Task: estimate the WC result for the sodium copper oxide NaCuO2 (Cmcm, no. 63).
Answer: computed band-gap energy 0.40 eV

Task: estimate the HSE06 result for an isolated sheet of hafnium tin selenide HfSnSe4 (remark: doubtful: the gap is so narrow that the bands may be crossed or inverted).
Answer: computed band-gap energy 0.11 eV

Task: estimate the r2SCAN result for intermetallic AlY6Li (P-6m2, no. 187).
Answer: computed band-gap energy 0.00 eV

Q: What does HSE06 give for the scandium gallium oxide ScGaO3 (Pnma, no. 62)?
A: The computed band-gap energy is 6.15 eV.

Task: estimate the GW (G0W0@PBE) result for rhombohedral BaTiO3 ((0001) biaxial strain, ε = +0.8%).
Answer: computed band-gap energy 4.32 eV
Experiment gives unstrained BaTiO3 (P4mm) a band gap of 3.55 eV (polycrystal, optical band gap).

Task: estimate the LAK result for the cerium zinc copper oxide CeZnCuO4 (I4mm, no. 107).
Answer: computed band-gap energy 0.00 eV

Task: estimate the LDA result for wurtzite SiC (wurtzite starting geometry).
Answer: computed band-gap energy 2.28 eV
As measured, SiC (P63mc) has a band gap of 3.3 eV (2H).

Q: What does r2SCAN give for ordered Hf0.5Ti0.5Te2 (Cmmm, no. 65)?
A: The computed band-gap energy is 0.00 eV.